When hexagonal lanthanum sesquioxide is calculated with MS2, the polycrystalline shear modulus G is 41.6 GPa, the polycrystalline elastic modulus E is 112 GPa, the isotropic Poisson's ratio is 0.348, the second-order elastic constant C11 is 213 GPa, the second-order elastic constant C12 is 128 GPa and the second-order elastic constant C13 is 85.5 GPa.
In the lab, LiBr (Fm-3m) shows a shear modulus of 15.02 GPa (NaCl structure, polycrystal, 298 K, Voigt-Reuss-Hill average of single-crystal constants, from single-crystal elastic constants), a Young's modulus of 37.67 GPa (NaCl structure, polycrystal, 298 K, Voigt-Reuss-Hill average of single-crystal constants, from single-crystal elastic constants), a Poisson's ratio of 0.259 (rock salt, 300 K, Hill average of single-crystal elastic constants, ultrasonic pulse), a C11 of 39.37 GPa (NaCl structure, single crystal, 298 K, adiabatic, ultrasonic) and a C12 of 18.8 GPa (rock salt, single crystal). We ran vdW-DF3-opt2 on rocksalt lithium bromide and found that its polycrystalline shear modulus G is 19.5 GPa, its polycrystalline elastic modulus E is 47.9 GPa, its isotropic Poisson's ratio is 0.225, its second-order elastic constant C11 is 52.6 GPa, its second-order elastic constant C12 is 17.2 GPa and its second-order elastic constant C13 is 17.2 GPa.
As measured, AgGaS2 (I-42d) has a shear modulus of 19 GPa, a Young's modulus of 52 GPa, a Poisson's ratio of 0.37, a C11 of 87.9 GPa (chalcopyrite, Brillouin scattering), a C12 of 58.4 GPa (tetragonal, single crystal, 298 K) and a C13 of 59.2 GPa (chalcopyrite, Brillouin scattering). We ran PBE+D3 on chalcopyrite silver gallium disulfide and found that its polycrystalline shear modulus G is 18.8 GPa, its polycrystalline elastic modulus E is 51.5 GPa, its isotropic Poisson's ratio is 0.373, its second-order elastic constant C11 is 88.1 GPa, its second-order elastic constant C12 is 61.0 GPa and its second-order elastic constant C13 is 59.3 GPa.
When BaTiO3 (Pm-3m) is measured, the Young's modulus is 120 GPa (cubic, ceramic, above Tc), the C11 is 214 GPa (cubic) and the C12 is 140 GPa (cubic). When BaTiO3 (P4mm) is measured, the shear modulus is 38 GPa (ceramic, 298 K, about 99% dense, ultrasonic) and the Poisson's ratio is 0.34 (ceramic, 298 K, about 99% dense, ultrasonic). When cubic BaTiO3 (Pm-3m) is calculated with vdW-DF-cx, the polycrystalline shear modulus G is 118 GPa, the polycrystalline elastic modulus E is 289 GPa, the isotropic Poisson's ratio is 0.230, the second-order elastic constant C11 is 318 GPa, the second-order elastic constant C12 is 109 GPa and the second-order elastic constant C13 is 109 GPa.
Experiment gives Ni2Si (Pnma) a Young's modulus of 160.88 GPa. We ran r²SCAN+rVV10 on Ni2Si (Pnma) and found that its polycrystalline shear modulus G is 74.9 GPa, its polycrystalline elastic modulus E is 202 GPa, its isotropic Poisson's ratio is 0.348, its second-order elastic constant C11 is 267 GPa, its second-order elastic constant C12 is 166 GPa and its second-order elastic constant C13 is 160 GPa.
We ran r²SCAN0 on braunite (Mn7SiO12) and found that its polycrystalline shear modulus G is 82.1 GPa, its polycrystalline elastic modulus E is 217 GPa, its isotropic Poisson's ratio is 0.323, its second-order elastic constant C11 is 307 GPa, its second-order elastic constant C12 is 144 GPa and its second-order elastic constant C13 is 147 GPa.
Experimentally, CsCl (Pm-3m) has a shear modulus of 10.14 GPa (CsCl type, 286 K, Hill average from single-crystal constants, ultrasonic pulse), a Young's modulus of 25 GPa (cubic, polycrystal, 293 K), a Poisson's ratio of 0.27 (cubic, polycrystal, 293 K), a C11 of 36.83 GPa (single crystal, 286 K) and a C12 of 9 GPa. We ran HSEsol on α-caesium chloride and found that its polycrystalline shear modulus G is 11.1 GPa, its polycrystalline elastic modulus E is 27.8 GPa, its isotropic Poisson's ratio is 0.255, its second-order elastic constant C11 is 38.5 GPa, its second-order elastic constant C12 is 9.1 GPa and its second-order elastic constant C13 is 9.1 GPa.
When Ho (P63/mmc) is measured, the shear modulus is 26 GPa (polycrystal, 298 K), the Young's modulus is 64.8 GPa (CRC handbook value), the Poisson's ratio is 0.255 (hcp), the C11 is 76.5 GPa (single crystal), the C12 is 25.6 GPa (single crystal) and the C13 is 21 GPa (single crystal). When hcp Ho (P63/mmc) is calculated with optB86b-vdW, the polycrystalline shear modulus G is 27.4 GPa, the polycrystalline elastic modulus E is 68.1 GPa, the isotropic Poisson's ratio is 0.243, the second-order elastic constant C11 is 76.4 GPa, the second-order elastic constant C12 is 22.0 GPa and the second-order elastic constant C13 is 27.9 GPa.